Computed values

PBE0 run on triclinic CoZr₁₅O₃₂ in P1 finished: V/N = 11.1 Å^3/atom
r²SCAN+rVV10 run on Ti4CoN2 in Cmcm finished: V/N = 11.6 Å^3/atom
r²SCAN+rVV10 run on C2N2S in Cmce finished: V/N = 19.2 Å^3/atom; vs observed: C2N2S (Pbca): volume = 18.88 Å³/atom (diffraction)
DFT (PBEsol) run on ScCoSi in Pnma finished: V/N = 14.2 Å^3/atom
hybrid DFT (HSE06) run on SrZrTeO6 in P312 finished: V/N = 14.9 Å^3/atom
r²SCAN+rVV10 run on orthorhombic Zn₂NI in Pnma finished: V/N = 19.5 Å^3/atom
DFT (r2SCAN) run on Y2AuTe in Cmcm finished: V/N = 26.8 Å^3/atom
DFT (r2SCAN) run on orthorhombic BaCu₃Al₂ in Cmmm finished: V/N = 18.5 Å^3/atom